Simulation summary

Sn₃S₃Se₂Te (space group P3m1), lattice fixed to that of Zr₃S₃Se₂Te; r2SCAN+rVV10; density of states within about 0.2 eV of the Fermi level: 0.152 states/eV per atom
wurtzite zinc(II) selenide (space group P6₃mc), -4.5% (101̄0) biaxial strain; PBEsol+D3(BJ) (remark: without LO-TO splitting); highest zone-center phonon frequency: 255 cm⁻¹ [experimental value: unstrained ZnSe (zinc blende, F-43m): highest zone-centre phonon = 205 cm⁻¹ (powder, 300 K, Raman scattering)]
Cd₆SSeTe₄ (space group P3m1); rVV10; density of states within about 0.4 eV of the Fermi level: 0.389 states/eV per atom
MgTaN₂ (space group I4₁/amd); optB86b-vdW; formation energy: -1.32 eV per atom
HfFe4Pd (space group F-43m), +6.75% shear strain between [110] and [001]; MACE-MPA-0 (machine-learned potential); energy relative to the unstrained cell: 18.56 meV/atom; shear stress: 6.294 GPa
V₂PdAgS₄ (space group P3̄m1); r2SCAN+SOC; formation energy: -0.84 eV per atom
Hf8In (space group I4/mmm); DFT-PBEsol; density of states within about 0.4 eV of the Fermi level: 1.029 states/eV per atom; shear modulus (Hill average): 54.19 GPa; Young's modulus (Hill average): 139.4 GPa; elastic constant C11: 187.4 GPa; elastic constant C12: 56.83 GPa; elastic constant C13: 86.90 GPa
Mg₂PtO₄ (space group Cmmm); GW (G0W0@HSE06); theoretical smallest direct gap: 4.753 eV
Cd2HgZnSTe3 (space group Amm2); DFT-PBEsol (remark: without LO-TO splitting); highest zone-center phonon frequency: 240 cm⁻¹
NaI2 (space group C2/m); DFT (LDA); volume: 35.5 Å³ per atom
Cd₆ZnSe₇ (space group R3m); BEEF-vdW; hole mass (harmonic mean over directions): 0.192 m_e
Rb₂LiIrI₆ (space group P3̄m1), under 1 GPa; RS-DDH; theoretical smallest direct gap: 3.364 eV
Ti₄CdAg (space group P4/mmm); MACE-MPA-0 (machine-learned potential); lowest optical phonon at the zone centre (negative if imaginary): 68.33 cm⁻¹
Ba3As2P4N8O6 (space group P-1), -2.4% uniaxial strain along [001]; DFT (r2SCAN); volume: 13.6 Å³ per atom
TaNiGe (space group P6₃mc); DFT-PBEsol; lowest optical phonon at the zone centre (negative if imaginary): 121.9 cm⁻¹; resistivity from phonons at 300 K (in the basal plane): 148.2 μΩ cm; resistivity from phonons at 300 K (along c): 18.20 μΩ cm; electron-phonon coupling constant λ: 0.295; electrons' mean free path at 300 K: 5.329 nm
ordered NaCd₀.₅Zn₀.₅P (space group P6̄m2); DFT-PBEsol (remark: without LO-TO splitting); highest zone-center phonon frequency: 345 cm⁻¹
Zr₂Sn (space group I4/mmm); DFT (r2SCAN); density of states within about 0.2 eV of the Fermi level: 0.536 states/eV per atom; mean Fermi velocity: 2.959 10⁵ m/s; shear modulus (Hill average): 53.06 GPa; Young's modulus (Hill average): 137.1 GPa; elastic constant C11: 151.3 GPa; elastic constant C12: 110.5 GPa
Rb₂PbSb₂ (space group Ibam); hybrid DFT (HSE06); theoretical band gap: 0.86 eV
ScIr₂Ga₂ (space group I4/mmm); PBEsol+U+SOC; density of states within about 0.2 eV of the Fermi level: 0.564 states/eV per atom
Sn₂TiO₄ (space group P3̄m1); BEEF-vdW; formation energy: -1.88 eV per atom
ordered MgS₀.₂₅Se₀.₇₅ (space group I4̄2m); DFT (r2SCAN); density: 3.000 g/cm³; mean distance to the nearest neighbour: 2.506 Å; lattice constant a: 5.877 Å; lattice constant c: 11.74 Å; mean distance from the Mg site to its 4 nearest neighbours: 2.544 Å
Ta2Se (space group P4/nmm), +2.4% uniaxial strain along [100]; HSE06+D3(BJ); volume: 17.3 Å³ per atom [experimental value: unstrained Ta2Se (P4/nmm): volume = 18.67 Å³/atom (diffraction)]
Lu4N2O3 (space group C2/m); r2SCAN+D3(BJ)-ATM; theoretical band gap: 2.25 eV
Ga₄SiO₈ (space group C2/m), +1.5% (001) biaxial strain; DFT-PBEsol; energy relative to the unstrained cell: 4.831 meV/atom; mean in-plane stress, positive in tension: 4.880 GPa